DFT results

Calculations on SnSiO4 in P312 with AM05 yield a calculated direct gap Eg,dir of 2.075 eV.
Calculations on Ga2Hg2S3Se in R3m with r2SCAN+D3(BJ) (remark: doubtful: the gap is so narrow that the bands may be crossed or inverted) yield a calculated direct gap Eg,dir of 0.042 eV.
With r²SCAN, we obtain for NaCsO2 in C2/c a Na-site bond length averaged over the 4 nearest neighbours of 2.259 Å.
Calculations on Ca3SiO5 in I4/mcm with rigid-ion Morse (force field) (remark: without LO-TO splitting) yield a top zone-centre optical mode of 949 cm-1.
With SevenNet-0 (machine-learned potential), we obtain for Mn2TmGe2 in I4/mmm an atomic volume of 16.6 Å3/atom.
Calculations on γ-SeO2 (+3.6% [001]/[100] shear strain) with HSE06+D3(BJ) yield a calculated bandgap of 5.08 eV.
With r²SCAN, we obtain for GaFeRbF6 in P312 an atomic volume of 16.6 Å3/atom.
Calculations on AlTi4W5 in P4/mmm with r²SCAN yield a bulk modulus of 199 GPa.
Measurements on unstrained SnZnO3 (R-3) find an optical gap of 3.7 eV (at an unstated temperature, by optical absorption). With HSE, we obtain for ilmenite-type SnZnO3 (+0.75% [11-20]/[0001] shear strain) a calculated direct gap Eg,dir of 3.366 eV and a median photon energy hν for optical transitions of 10.54 eV.
As measured, C4H10N4O2 (P-1) at ambient pressure has a volume of 8.77 Å³/atom (295 K, diffraction). Calculations on C4H10N4O2 in P-1 (under an applied pressure of 1 GPa) with r2SCAN+rVV10 yield an atomic volume of 7.6 Å3/atom.
With HSE, we obtain for Cd3MgO4 in Cmmm (Imma ordered phase) a relative energy vs. Cmmm ordering of 0.000 meV per atom.
Calculations on Ni4Fe3W in I4/mmm with r²SCAN yield an electronic DOS in a window of about ±0.2 eV centered on the Fermi energy of 0.601 states/eV per atom, a near-EF spin polarization of -17.68 % and a maximum local spin moment of 2.964 μB.